monoclinic FeSc₄SeS₂ (P2/m, #10) by DFT (r2SCAN) -> density 4.185 g/cm³, mean distance to the nearest neighbour 2.469 Å, lattice constant a 6.626 Å, lattice constant b 3.537 Å, lattice constant c 6.678 Å, β of the conventional cell 106.2 °
monoclinic ordered Mg₀.₅Hg₀.₅S (Cm, #8) by PET-OMat-S (machine-learned potential) -> bulk modulus 52 GPa
YI₃, atomically thin sheet, in the unit cell of NpI₃ by hybrid DFT (HSE06) -> ionization potential 6.38 eV
cubic TaZrK₂S₆ (Fm3̄m, #225) by hybrid DFT (HSE06) -> density of states within about 0.2 eV of the Fermi level 0.321 states/eV per atom, shear modulus (Hill average) 40.95 GPa, Young's modulus (Hill average) 104.7 GPa, elastic constant C11 175.2 GPa, elastic constant C12 30.46 GPa, elastic constant C44 27.43 GPa
monoclinic C₁₀H₂₄P₂O₄ (C2/m, #12), under 2 GPa pressure by rVV10 -> volume 8.3 Å³/atom
chalcostibite CuSbS₂ by r2SCANh -> computed band gap 1.58 eV [experiment: band gap = 1.5 eV]
orthorhombic SnCdTlKSe₄ (I222, #23) by DFT (PBEsol) -> computed band gap 1.71 eV
orthorhombic Cr₂OTeBr₂ (Pmmn, #59), under 1 GPa pressure by DFT (PBEsol) -> magnetic moment 1.04 μB/atom
Fe2Pt5Zn (I4/mmm), spins alternating (001) planes by hybrid DFT (HSE06) -> magnetic moment 0.00 μB/atom
Pt3Cu5 (Cmmm) by DFT (r2SCAN) -> lattice constant a 7.227 Å, lattice constant b 7.581 Å, lattice constant c 3.803 Å, density 14.39 g/cm³, mean distance to the nearest neighbour 2.593 Å
dolomite-type Mg₀.₅Cd₀.₅CO₃ (R3̄, #148), -4.5% uniaxial strain parallel to [112̄0] by DFT (r2SCAN) -> volume 10.2 Å³/atom [experiment: unstrained Mg0.5Cd0.5CO3 (R-3): volume = 10.30 Å³/atom (diffraction)]
ε-TiO by DFT (r2SCAN) -> bulk modulus 233 GPa
hexagonal CdBaNH (P6₃mc, #186) by r2SCAN+D3(BJ) -> volume 18.7 Å³/atom
LaTa3O9 (Pnma) by DFT (PBEsol) -> formation energy -3.11 eV/atom
trigonal Sn₂HfS₆ (P3̄1m, #162) by rev-vdW-DF2 -> shear modulus (Hill average) 19.53 GPa, Young's modulus (Hill average) 48.92 GPa, elastic constant C11 112.3 GPa, elastic constant C12 34.10 GPa, elastic constant C13 11.37 GPa
orthorhombic ordered TlOCl₀.₅Br₀.₅ (Pmm2, #25) by GW (G₀W₀@HSE06) -> computed band gap 2.06 eV
monoclinic MoCa₂O₅ (C2, #5) by DFT-LDA (remark: doubtful) -> electron effective mass 3.16 m_e
orthorhombic HgBa₂As₂ (Cmc2₁, #36) by hybrid DFT (HSE06) -> lattice constant a 4.607 Å, lattice constant b 17.47 Å, lattice constant c 8.112 Å, density 6.358 g/cm³, mean distance to the nearest neighbour 2.964 Å, shortest distance from Ba to its first shell of neighbours 3.202 Å
monoclinic Cr₂PbO₅ (P2₁/m, #11) by rMS-RPBEl (remark: not the ground state; doubtful: it includes the strain energy of another functional's geometry) -> formation energy -1.48 eV/atom
Pb4HgSeTe4 (I4/mmm) by DFT (r2SCAN) (remark: doubtful) -> refractive index at 589 nm 5.200
Mg2AlBiO6 (R3), -0.8% biaxial strain in the (0001) plane by DFT (r2SCAN) -> computed band gap 2.12 eV
Ba2Al3InO8 (P3) by MACE-MPA-0 (machine-learned potential) -> volume 16.5 Å³/atom
orthorhombic Cu₃Mo₄ (Fmmm, #69), under uniaxial strain of +3.6% in the [001] direction, other dimensions fixed by hybrid DFT (HSE06) -> computed band gap 0.00 eV
triclinic C₁₀HgMn₂O₁₀ (P1̄, #2), biaxial ε∥ = +4.5%, (010) plane by G0W0+BSE -> binding energy of the lowest direct exciton 1.194 eV, energy of the lowest bright exciton 3.736 eV, refractive index at 589 nm with excitons 1.992
high-temperature V3O5 (C2/c), at 7.5 GPa by hybrid DFT (HSE06) -> largest spin moment on one atom 1.755 μB [experiment: V3O5 (P2/c): ordered moment = 1.28 μB (for V, the largest among four V sites, at 1.5 K, by neutron diffraction, on a powder)]
D022 Al₃V (I4/mmm, #139), biaxial ε∥ = +2%, (110) plane by WC -> volume 15.0 Å³/atom
orthorhombic Ge₇C (Pmm2, #25) by PET-OMat-S (machine-learned potential) -> volume 20.4 Å³/atom
monoclinic MoPtO₄ (P2/c, #13) by hybrid DFT (HSE06) -> computed band gap 0.00 eV
MgTaCo4Ga2 (P4/mmm), +2.25% uniaxial strain along [110] by PBEsol+SOC -> density of states within about 0.2 eV of the Fermi level 0.644 states/eV per atom, largest spin moment on one atom 0.282 μB, largest orbital moment on one atom, in size 0.015 μB
trigonal Al₂PdPt₃Y₂ (P3m1, #156), under uniaxial strain of -1.5% in the [0001] direction, other dimensions fixed by hybrid DFT (HSE06) -> computed band gap 0.00 eV
LuAu2 (P6/mmm), +1.2% uniaxial strain along [0001] by r2SCAN+D4 -> volume 20.5 Å³/atom
monoclinic Nb₂K₃S₁₁ (C2/c, #15) by DFT-LDA -> computed smallest direct gap 1.312 eV